## Sn4C3Ge in P3m1, no. 156, +2% uniaxial strain parallel to [1-100]
rev-vdW-DF2 results
volume: 19 A^3/atom

## CsCl-type RuAl
r2SCAN meta-GGA results
volume: 13 A^3/atom
experiment: volume 13.39 Å³/atom (diffraction)

## cubic perovskite barium zirconate
DFT (PBE) results
volume: 15 A^3/atom
experiment: volume 14.73 Å³/atom (diffraction)

## Sn2Ge3Si3 in Pm
DFT-LDA results
volume: 23 A^3/atom

## Ni2CoMn in F-43m, no. 216
PET-OMat-S (machine-learned potential) results
volume: 11 A^3/atom

## Ruddlesden–Popper Co2Sr3O5Cl2, -2% (001) biaxial strain
DFT (PBEsol) results
volume: 14 A^3/atom
experiment: unstrained Co2Sr3O5Cl2 (I4/mmm): volume 15.06 Å³/atom (diffraction)

## titanium arsenide in P6_3/mmc, no. 194
r2SCAN meta-GGA results
volume: 17 A^3/atom

## niobium pentoxide in I4/mmm, no. 139
SevenNet-0+D3(BJ) (machine-learned potential) results
volume: 20 A^3/atom
experiment: Nb2O5 (C2/c): volume 11.91 Å³/atom (diffraction)